First-principles data

Within r2SCAN meta-GGA, AlB2-type yttrium diboride (P6/mmm) (biaxially strained by -3.6% in the (0001) plane) is found to have a product of resistivity and electron mean free path in the ab plane of 9.302 10⁻¹⁶ Ω m², a bulk resistivity × MFP, c direction of 14.35 10⁻¹⁶ Ω m², an E_strained − E_unstrained of 39.85 meV/atom and an average in-plane stress (tensile positive) of -15.23 GPa.
rhombohedral barium metatitanate (R3m) was studied in DFT (PBEsol), where its calculated bandgap equals 2.2 eV. In the lab, BaTiO3 (P4mm) shows a band gap of 3.4 eV (bulk).
ZnSe (zinc monoselenide) was studied in PET-OMAD-S+D3(BJ) (machine-learned potential), where its volume equals 22 Å3/atom. Experimentally, ZnSe (F-43m) has a volume of 22.55 Å³/atom (diffraction).
Within rev-vdW-DF2, C (carbon) (R-3m) (biaxially strained by +1.2% in the (0001) plane) is found to have a volume of 9 Å3/atom. Measurements on unstrained C (Fd-3m) find a volume of 5.67 Å³/atom (323 K, diffraction).
Ti₄CN₃ (Pm-3m) was studied in DFT (PBEsol), where its polycrystalline longitudinal sound velocity equals 10.24 km/s, its speed of sound (shear waves, polycrystal) equals 6.152 km/s and its Debye characteristic temperature from elastic data equals 959.0 K.
Within HSE06@PBE, B1 calcium monosulfide (biaxially strained by +0.8% in the (001) plane) is found to have a calculated bandgap of 3.5 eV. When unstrained CaS (NaCl structure, Fm-3m) is measured, the band gap is 4.43 eV (2 K, indirect, X-Gamma).
rocksalt scandium monoarsenide (at p = 8 GPa) was studied in DFT (PBEsol), where its a equals 5.278 Å, its theoretical density equals 5.416 g/cm³, its average nearest-neighbor distance ⟨dNN⟩ equals 2.639 Å, its distance from scandium to the closest atom in its first coordination shell equals 2.639 Å, its distance from scandium to the furthest atom in its first coordination sphere equals 2.639 Å and its ΔV/V equals -7.181 %. Experiment gives ScAs (NaCl type, Fm-3m) at ambient pressure a = 5.487 Å.
zircon-type yttrium(III) phosphate was studied in DFT (PBEsol), where its modulus of rigidity (Hill average) equals 63.94 GPa, its Hill-averaged Young's modulus equals 167.5 GPa, its elastic stiffness constant C11 equals 271.3 GPa, its elastic stiffness constant C12 equals 31.29 GPa and its elastic stiffness constant C13 equals 97.68 GPa.
Within PET-OMAD-S (machine-learned potential), CsCl-type RuSi (Pm-3m) (+0.75% uniaxial strain along [110]) is found to have a volume of 12 Å3/atom.
c-boron nitride was studied in revPBE, where its volume equals 6 Å3/atom. When BN (F-43m) is measured, the volume is 5.91 Å³/atom (diffraction).
TiWMoAl (F-43m) was studied in DFT-LDA, where its formation energy equals -0.1 eV atom⁻¹.
fluorite-type AuGa₂ was studied in r2SCAN meta-GGA, where its incompressibility equals 85 GPa.